La3 N1 O5 Th1 (P2₁/m) was studied in DFT (r2SCAN), where its atomic volume equals 16 A^3/atom.

Pt1 Zr3 (P4₂/nbc) (non-spin-polarized) was studied in DFT (r2SCAN), where its atomic volume equals 21 A^3/atom.

Within DFT (r2SCAN), Mo1 N8 Sc3 Zr4 (I4/mmm) is found to have an atomic volume of 12 A^3/atom.

N24 Re10 Ta5 Ti1 (P1̄) was studied in DFT (r2SCAN), where its atomic volume equals 11 A^3/atom.

Within r2SCAN+rVV10, Ga2 Lu1 O1 S6 Sc1 Sr1 (P312) is found to have an atomic volume of 23 A^3/atom.

Measurements on Ge2 N2 O1 (Cmc21) find a volume of 13.68 Å³/atom (diffraction). Ge2 N2 O1 (Cmc2₁) was studied in r2SCAN+rVV10, where its atomic volume equals 14 A^3/atom.

Cd1 S2 (P2₁/c) was studied in r2SCAN+rVV10, where its atomic volume equals 21 A^3/atom.

PaC (Fm-3m) was studied in DFT (r2SCAN), where its atomic volume equals 16 A^3/atom.

Within DFT (r2SCAN), Ho1 Na1 O6 Ti2 (P2₁/m) is found to have an atomic volume of 11 A^3/atom.

As measured, Cd3AsCl3 (Pnma) has a volume of 26.93 Å³/atom (diffraction). Within r2SCAN+rVV10, Cd3AsCl3 (Pnma) is found to have an atomic volume of 27 A^3/atom.

Within r2SCAN+rVV10, Ga1 Ge1 O6 Sr1 Y1 (Pc) is found to have an atomic volume of 11 A^3/atom.

Within r2SCAN+D4, Ge1 Hf2 Te2 (R3̄m) is found to have an atomic volume of 26 A^3/atom.

Within DFT (r2SCAN), Pt3 Si5 Zn1 (C2/c) is found to have an atomic volume of 16 A^3/atom.

Experimentally, GeO2 (P42/mnm) has a volume of 9.21 Å³/atom (diffraction). Within r2SCAN+rVV10, GeO₂ (germanium dioxide) (P3̄m1) is found to have an atomic volume of 11 A^3/atom.

Tm16SbTe26 (C2) was studied in r2SCAN+rVV10, where its atomic volume equals 33 A^3/atom.

Pd4InAl (Pmn21) was studied in r2SCAN+rVV10, where its atomic volume equals 15 A^3/atom.